At the DFT (PBEsol) level, a neutral missing selenium atom (v_Se) in a sheet of GeSSe (biaxial strain ε∥ = -1%, cell size 36 atoms) shows a calculated energy gap between occupied and unoccupied states of 0.000 eV and a calculated maximum gap around the Fermi energy of 0.219 eV.
According to hybrid DFT (HSE06), Sn substituting for Sb in a sheet of GeBiSbSe4 (1 in 4) has a largest single-site spin moment (m_max) of 0.110 μ_B.
Experiment gives HgTe (F-43m) a volume of 33.70 Å³/atom (diffraction). At the MACE-MPA-0 (machine-learned potential) level, HgTe (mercury telluride) in F-43m, #216 shows a cell volume per atom of 37.1 A^3/atom.
According to PBE+D3(BJ), a sheet of HfZrNbTe6 in Cm (1 layer) has a ⟨dNN⟩ of 2.842 Å, a vertical distance between the top and bottom atoms of 3.714 Å, a unit-cell parameter a of 3.793 Å and a unit cell dimension b of 19.73 Å.
At the DFT (PBEsol) level, the (110) facet of Cs2NiF6 (cesium hexafluoronickelate(IV)) in Fm-3m, #225 (d_slab = 12.5 Å) shows an IP of 7.40 eV.
According to r2SCAN+rVV10, titanium substituting for scandium (Ti_Sc) in half-Heusler ScAuSn (site fraction 1/8) (remark: doubtful) has a total spin moment per cell of 0.333 μ_B and a largest single-site spin moment (m_max) of 0.416 μ_B.
According to DFT-LDA, the (100) facet of Li2HfO3 (lithium hafnate) in C2/m, #12 (d_slab = 14.0 Å) has a ⟨dNN⟩ of 1.972 Å, a separation of the film's two opposite outermost atomic planes of 12.03 Å and a shortest nearest-neighbor distance of 1.871 Å.
Measurements on Ga0.75Al0.25As (alloy, F-43m) find a band gap of 1.81 eV (film, 300 K, direct, reflectivity). According to HSE06@PBE, ordered Ga0.75Al0.25As in P3m1, #156 has a calculated smallest direct gap of 1.391 eV.
At the DFT (r2SCAN) level, hafnium substituting for titanium (Hf_Ti) in Heusler TiRu2Al in Fm-3m, #225 (site fraction 1/8) (remark: doubtful) shows an average DOS within approximately ±0.4 eV of the Fermi level of 0.714 states/eV per atom.
According to r2SCAN+rVV10, the (11-20) facet of RbLiO in P6_3/mmc, #194 (d_slab = 6.8 Å) (remark: doubtful: it includes the strain energy of another functional's geometry) has a specific surface energy of 0.65 J m-2.
At the DFT (PBE) level, Mg3Cd3SeS5 in P31m shows a cell volume per atom of 25.1 A^3/atom.
According to SevenNet-l3i5 (machine-learned potential), ordered Mg0.25Cd0.25Zn0.5O in Amm2, #38 has a cell volume per atom of 14.1 A^3/atom.
At the DFT (PBEsol) level, the (001) facet of ordered Hf0.2Zr0.8N in I4/m, #87 (d_slab = 4.5 Å) shows a calculated band gap of 0.00 eV.
At the DFT-LDA level, ScNbCo2Sb2 in R3m, #160 shows a cell volume per atom of 17.1 A^3/atom.
Experimentally, Au (fcc, Fm-3m) has a mean surface energy of 1.4 J/m² (solid surface tension). According to PBE+D4, the (111) surface of Au in Fm-3m (9.5 Å film) (remark: doubtful: it includes the strain energy of another functional's geometry) has a specific surface energy of 1.34 J m-2.
At the PW91 level, the (100) facet of TaTiSi2 in Cmmm, #65 (d_slab = 7.1 Å) (remark: doubtful) shows an average DOS within approximately ±0.2 eV of the Fermi level of 0.718 states/eV per atom.